First-principles data

Formula; Space group; System; Functional; Result; measured
Ti2SiMoC4; #12; -; PET-OMat-S (machine-learned potential); formation energy -0.2 eV per atom; -
AlB2-type VB2; #191; -; r²SCAN; elastic Debye temperature 1164 K; Debye temperature 693 K (calorimetric, low-temperature heat capacity)
Ru6In5Sn intermetallic; #65; (001) plane strained biaxially by +2%, remaining dimensions unchanged; r²SCAN; "density of states within about 0.4 eV of the Fermi level 0.975 states/eV per atom; energy relative to the unstrained cell 15.59 meV/atom; mean in-plane stress, positive in tension 7.391 GPa"; -
ZnAl2S2TeSe; #1; constrained to the ZnGa2S2TeSe lattice; PBEsol+D3(BJ); hole mass (harmonic mean over directions) 1.002 m_e; -
AlAsSSe3; #1; +1.6% uniaxial strain parallel to [010]; PBEsol; "energy relative to the unstrained cell 0.076 meV/atom; uniaxial stress, positive in tension 0.196 GPa"; -
cobalt chloride (CoCl3); #12; -; AK13; median energy of the optical transitions 4.035 eV; -
Mn2Ir2Co2GaSi; #115; -; PBEsol; bulk modulus 243 GPa; -
YIrAgAl5 intermetallic; #12; +1% uniaxial strain parallel to [010]; r2SCAN+D3(BJ); volume 18 Å³ per atom; -
IrCuZn6 intermetallic; #25; -; optB86b-vdW; density of states within about 0.2 eV of the Fermi level 0.299 states/eV per atom; -
Y4PAsSb2; P2/m; -; HSE06; density of states within about 0.2 eV of the Fermi level 0.086 states/eV per atom; -
Zn2SiO4-V; #74; -1.2% (100) biaxial strain; r²SCAN; "lattice constant a 5.807 Å; lattice constant b 11.38 Å; lattice constant c 8.294 Å; density 5.402 g/cm³; mean distance to the nearest neighbour 1.787 Å; shortest distance from Si to its first shell of neighbours 1.634 Å"; "Zn2SiO4 (Imma): a = 5.74, b = 11.507, c = 8.396 Å (diffraction, on the paper's own axes); unstrained Zn2SiO4 (beta (modified spinel), Imma): density 5.34 g/cm³"
Rh3Ga; I4/mmm; -; PBEsol; "density of states within about 0.2 eV of the Fermi level 0.822 states/eV per atom; mean Fermi velocity 2.249 10⁵ m/s"; -
Y3MnAl3Pb2 intermetallic; #189; -; r²SCAN; formation energy -0.5 eV per atom; -
Hf9Ni11; I4/m; at 6 GPa; PBEsol; volume 15 Å³ per atom; -
VIr3 intermetallic; #139; -; PBEsol; bulk modulus 350 GPa; -
gold cobalt oxide (AuCoO2); #194; -2.25% uniaxial strain parallel to [0001]; PET-OMat-S (machine-learned potential); volume 11 Å³ per atom; -